Simulation summary

HSE06 hybrid DFT run on CsTlTaSI5 (Imm2, orthorhombic) finished: volume = 43.5 Å³/atom
DFT (PBEsol) run on CuInSn (F-43m, cubic) finished: volume = 21.0 Å³/atom
PET-MAD-S 1.6 (machine-learned potential) run on Sn2Ge3S2Se3 (R3m, rhombohedral) finished: volume = 24.7 Å³/atom
HSE06+D3 run on Ir4SeS3F4 (R3m, rhombohedral) finished: volume = 16.4 Å³/atom
DFT (PBEsol) run on BaRuAs (P4/nmm, tetragonal), -1% (001) biaxial strain finished: volume = 27.4 Å³/atom
HSE06 hybrid DFT run on YScSi2 (Amm2) finished: volume = 19.8 Å³/atom
DFT (PBEsol) run on BeO (F-43m, cubic), +1% (110) biaxial strain finished: volume = 6.9 Å³/atom; vs experiment: unstrained BeO (P63mc): volume = 6.90 Å³/atom (diffraction)
PET-OMAD-S (machine-learned potential) run on A15 V3Ge finished: volume = 13.0 Å³/atom; vs experiment: volume = 13.48 Å³/atom (diffraction)
GFN1-xTB (tight binding) run on ordered Si0.5Sn0.5 (I212121, orthorhombic) (remark: doubtful: it relaxed to a cell whose proportions differ from the given one's by over 8%) finished: volume = 25.3 Å³/atom
HSE06 hybrid DFT run on ordered CdSe0.5Te0.5 (I-42d, tetragonal), pressure: 1.5 GPa finished: volume = 31.0 Å³/atom
DFT-LDA run on rutile-type RuO2 finished: volume = 10.1 Å³/atom; vs experiment: volume = 10.45 Å³/atom (diffraction)
DFT (PBEsol) run on SrZn2Cl5F (Cm, monoclinic) finished: volume = 27.5 Å³/atom
r2SCAN meta-GGA run on TaNi2 (P6/mmm, hexagonal) finished: volume = 12.9 Å³/atom; vs experiment: TaNi2 (I4/mmm): volume = 13.23 Å³/atom (diffraction)
DFT-LDA run on Sc5SbP4 (Immm) finished: volume = 18.8 Å³/atom
PET-OMAD-S (machine-learned potential) run on Sr5CaAs4P2 (Amm2, orthorhombic) finished: volume = 28.3 Å³/atom
r2SCAN meta-GGA run on CrCu3As2 (P-4m2) finished: volume = 14.4 Å³/atom